formula & space group & system & method & remark & result & expt. \\
\hline
Ni4GeSi3 & R3 & - & SevenNet-l3i5 (machine-learned potential) & - & stiffness matrix element C44 24.91 GPa; VRH Poisson's ratio 0.416; longitudinal wave speed c$_{L}$ in a polycrystal 5.447 km s⁻¹; aggregate shear-wave velocity V$_{S}$ 2.070 km s⁻¹; elastic Debye temperature θ$_{D}$ 306.1 K & - \\
Mo$_{2}$Ta$_{2}$CN$_{3}$ & #156 & - & MACE-MPA-0 (machine-learned potential) & - & stiffness matrix element C44 95.69 GPa & - \\
HgS & #186 & initially P63mc, polymorph 2 & DFT (r2SCAN) & - & stiffness matrix element C44 12.28 GPa; ΔE relative to P63mc (form 1) 0.31 meV atom⁻¹; VRH Poisson's ratio 0.385; longitudinal wave speed c$_{L}$ in a polycrystal 3.241 km s⁻¹; aggregate shear-wave velocity V$_{S}$ 1.402 km s⁻¹; elastic Debye temperature θ$_{D}$ 158.8 K & HgS (cinnabar, P3121): longitudinal speed of sound = 2.4 km/s, transverse speed of sound = 1.27 km/s; HgS (phase not stated): Debye temperature = 152 K (calorimetric, extrapolated to 0 K) \\
ordered Mg$_{0.5}$Cd$_{0.5}$SnAs$_{2}$ & #82 & - & PET-OMat-S+D3(BJ) (machine-learned potential) & - & stiffness matrix element C44 29.09 GPa; VRH Poisson's ratio 0.321; longitudinal wave speed c$_{L}$ in a polycrystal 3.958 km s⁻¹; aggregate shear-wave velocity V$_{S}$ 2.031 km s⁻¹; elastic Debye temperature θ$_{D}$ 223.4 K & - \\
SnGe2Si7 & R3m & - & GFN1-xTB (tight binding) & - & stiffness matrix element C44 30.28 GPa & - \\
GaAlP2 & P-4m2 & - & GFN1-xTB (tight binding) & - & stiffness matrix element C44 46.11 GPa & - \\
ordered Sn$_{1.5}$Ge$_{0.5}$C & #156 & - & PET-OMat-S (machine-learned potential) & - & stiffness matrix element C44 35.13 GPa; VRH Poisson's ratio 0.300; Vickers hardness (empirical model) 5.167 GPa; longitudinal wave speed c$_{L}$ in a polycrystal 4.402 km s⁻¹; aggregate shear-wave velocity V$_{S}$ 2.354 km s⁻¹; elastic Debye temperature θ$_{D}$ 287.0 K & - \\
HfNbMo$_{2}$C$_{2}$ & #156 & - & PET-OMat-S (machine-learned potential) & - & stiffness matrix element C44 68.70 GPa; VRH Poisson's ratio 0.316; longitudinal wave speed c$_{L}$ in a polycrystal 5.830 km s⁻¹; aggregate shear-wave velocity V$_{S}$ 3.025 km s⁻¹; elastic Debye temperature θ$_{D}$ 420.3 K & - \\
ordered Cd$_{0.125}$Zn$_{0.875}$Te & #160 & - & PET-OMAD-S (machine-learned potential) & - & stiffness matrix element C44 18.97 GPa; VRH Poisson's ratio 0.305; longitudinal wave speed c$_{L}$ in a polycrystal 3.635 km s⁻¹; aggregate shear-wave velocity V$_{S}$ 1.927 km s⁻¹; elastic Debye temperature θ$_{D}$ 209.3 K & - \\
Li2Be2CTe & P4mm & - & PET-OMat-S (machine-learned potential) & doubtful: it relaxed to a cell whose proportions differ from the given one's by over 8% & stiffness matrix element C44 11.93 GPa & - \\
Mg$_{3}$Sb$_{2}$ & #164 & - & PET-OMat-S+D3(BJ) (machine-learned potential) & - & stiffness matrix element C44 20.62 GPa; VRH Poisson's ratio 0.325; longitudinal wave speed c$_{L}$ in a polycrystal 4.223 km s⁻¹; aggregate shear-wave velocity V$_{S}$ 2.152 km s⁻¹; elastic Debye temperature θ$_{D}$ 244.7 K & longitudinal speed of sound = 3.79 km/s, transverse speed of sound = 1.984 km/s (polycrystal, resonant ultrasound spectroscopy), Debye temperature = 241 K (single crystal, calorimetric, T^3 term of low-temperature heat capacity) \\
FeCo$_{2}$PdNi$_{4}$ & #115 & - & EAM (force field) & - & stiffness matrix element C44 100.2 GPa; VRH Poisson's ratio 0.330; longitudinal wave speed c$_{L}$ in a polycrystal 5.145 km s⁻¹; aggregate shear-wave velocity V$_{S}$ 2.592 km s⁻¹; elastic Debye temperature θ$_{D}$ 382.1 K & - \\